Calculated properties

| Formula | Space group | System | Functional | Cell volume per atom [A^3/atom] | lab value |
|---|---|---|---|---|---|
| TiGeO4 | Cmmm | - | r2SCAN+rVV10 | 9.8 | - |
| Fe (iron) | Im-3m | NM calculation | r²SCAN | 10.1 | Fe (Im-3m): volume 11.64 Å³/atom (10 K, diffraction) |
| CuAuTe2Se2 | P2_1/m | - | r2SCAN+rVV10 | 24.7 | - |
| Ba2ScAs2 | Ibam | - | GGA-PBEsol | 31.3 | - |
| Mg2Te3O8 | C2/c | - | r²SCAN | 14.5 | - |
| HoGaO3 | Pnma | - | r²SCAN | 10.8 | - |
| Na2HgSnS4 | I-4 | - | r²SCAN | 27.0 | - |
| LiTiIrAl | F-43m | - | r²SCAN | 14.0 | - |
| Zn5OS4 | I-4m2 | - | r²SCAN | 17.7 | - |
| AgZn2GaS4 | I-42m | - | r²SCAN | 20.5 | - |
| Sc2S | P-3m1 | - | r²SCAN | 20.7 | - |
| LaHfPd6 | Fm-3m | - | r²SCAN | 17.0 | - |
| Mo3B2 | P4/mbm | - | r²SCAN | 11.4 | - |
| Pb2Sb2Te4S | P-3m1 | - | HSE06+D3 | 29.7 | - |
| rock-salt vanadium nitride | Fm-3m | - | r²SCAN | 8.9 | volume 8.77 Å³/atom (diffraction) |
| Sc2ZrN3 | Immm | - | GGA-PBEsol | 11.3 | - |
| TlLa4Te3 | Pm-3m | - | r2SCAN+rVV10 | 34.0 | - |
| ScGe2 | Cmmm | - | r²SCAN | 19.0 | - |
| SrMo2O2(P2O7)2 | P2_1/c | - | r²SCAN | 12.8 | - |
| ThCu2In | Fm-3m | - | r²SCAN | 19.6 | - |
| LiBO2 | I-42d | - | r2SCAN+rVV10 | 7.1 | LiBO2 (P21/c): volume 9.26 Å³/atom (diffraction) |
| ordered Cd0.8Zn0.2O | R-3m | - | HSE | 12.3 | - |
| Ga2Se3 (gallium(III) selenide) | P-3m1 | - | HSE06+D3 | 21.1 | Ga2Se3 (Cc): volume 24.56 Å³/atom (diffraction) |
| LiPt3Be2 | P4/mmm | - | r²SCAN | 11.6 | - |